monoclinic hafnium titanate (P2<sub>1</sub>/c, monoclinic) by SevenNet-0 (machine-learned potential) → energy per atom referenced to the P-4m2 structure -91.85 meV/atom
monoclinic Cd<sub>3</sub>HgZn<sub>2</sub>S<sub>6</sub> (Cm, monoclinic), uniaxially strained by +2.4% along [100] by RPBE → computed direct band gap 1.052 eV
trigonal WMoS<sub>2</sub>Se<sub>2</sub> (P3m1, trigonal), ε<sub>biax</sub> = +2.4% in the (0001) plane by DFT-LDA (remark: doubtful: it includes the strain energy of another functional's geometry) → strain energy 27.71 meV/atom
orthorhombic MgHfZr<sub>2</sub> (Pmm2, orthorhombic), pressurized to 6 GPa by GGA-PBEsol → unit-cell parameter a 3.000 Å, length of lattice vector b 5.070 Å, length of lattice vector c 5.391 Å, ρ 7.801 g/cm^3, average nearest-neighbour interatomic distance 3.000 Å, minimum first-shell distance around Zr 3.000 Å
monoclinic Pt<sub>4</sub>GeSi<sub>3</sub> (Pm, monoclinic) by GGA-PBE (remark: doubtful: it includes the strain energy of another functional's geometry) → formation energy -0.6 eV atom⁻¹
orthorhombic Y<sub>4</sub>HfZrO<sub>10</sub> (Amm2, orthorhombic) by GGA-PBE → average volume per atom 16 Å3/atom
cubic B<sub>4</sub>SbP<sub>3</sub> (P-43m, cubic), +3% biaxial (110) strain at constant perpendicular cell length by GGA-PBE → electron effective mass m* 0.33 mₑ
cubic InAg<sub>3</sub> (Fm-3m, cubic) by PET-MAD-S 1.6 (machine-learned potential) → elastic stiffness c11 72.94 GPa, elastic stiffness c12 75.67 GPa, elastic stiffness c44 52.32 GPa
monoclinic SnHf<sub>2</sub>SiO<sub>8</sub> (P2, monoclinic) by HSE06@PBE → computed direct band gap 5.491 eV
orthorhombic Hf<sub>3</sub>SnO<sub>8</sub> (Amm2, orthorhombic) by GGA-PBEsol → computed electronic band gap 2.7 eV
tetragonal Sn<sub>5</sub>MgO<sub>6</sub> (P4mm, tetragonal), ε<sub>biax</sub> = -0.8% in the (001) plane by PBE+D3(BJ) → direction-averaged hole mass m<sub>h</sub> (harmonic mean) 1.323 mₑ, strain energy 1.306 meV/atom, average in-plane stress (σ<sub>xx</sub> + σ<sub>yy</sub>)/2 (tensile > 0) -1.388 GPa
cubic cobalt(II) orthosilicate (Fd-3m, cubic), ε<sub>biax</sub> = +2.4% in the (110) plane by GGA-PBEsol (remark: doubtful) → strain energy 10.97 meV/atom
W2Mo2S7Se (P3m1), +1% biaxial strain in the (0001) plane by PBE+D3(BJ) → electron effective mass m* 0.65 mₑ
α-nickel monosulfide, ε<sub>biax</sub> = +1% in the (0001) plane by GGA-PBEsol → average volume per atom 13 Å3/atom; vs expt.: unstrained NiS (P63/mmc): volume = 13.71 Å³/atom (300 K, diffraction)
monoclinic YSc<sub>2</sub>AlN<sub>4</sub> (P2/m, monoclinic), uniaxially strained by -4.5% along [010] by DFT-LDA → computed electronic band gap 0.0 eV
YSc2InN4 (P2/m) by GGA-PBEsol → formation energy -1.4 eV atom⁻¹
YIn2N3 (P-3m1) by GGA-PBE → average volume per atom 14 Å3/atom
trigonal MnCoPt (P3m1, trigonal) by GGA-PBEsol → magnetization M 1.5 μ_B/atom
cubic ScZrPt<sub>4</sub> (F-43m, cubic) by GGA-PBE → computed electronic band gap 0.0 eV
trigonal InGaS<sub>2</sub> (P-3m1, trigonal), ε<sub>biax</sub> = -1.5% in the (0001) plane by PET-OMAD-S+D3(BJ) (machine-learned potential) → strain energy 3.643 meV/atom, average in-plane stress (σ<sub>xx</sub> + σ<sub>yy</sub>)/2 (tensile > 0) -1.756 GPa
Sr2ZrSnO6 (P4/mbm) by GGA-PBE → average volume per atom 14 Å3/atom
beta-antimony(III,V) oxide by GGA-PBEsol → average volume per atom 13 Å3/atom; vs expt.: volume = 12.66 Å³/atom (diffraction)
hexagonal MnFe<sub>2</sub>Pt (P-6m2, hexagonal) by MACE-MPA-0 (machine-learned potential) → elastic stiffness c44 32.44 GPa, ν<sub>H</sub> 0.339, aggregate compressional wave velocity V<sub>P</sub> 4.190 km/s, isotropic aggregate V<sub>S</sub> 2.067 km/s, θ<sub>D</sub>^el 296.0 K
hexagonal WReSe<sub>4</sub> (P-6m2, hexagonal), pressurized to 2 GPa by DFT-LDA → mean density of states in a window of roughly ±0.2 eV centred on E<sub>F</sub> 0.511 states/eV per atom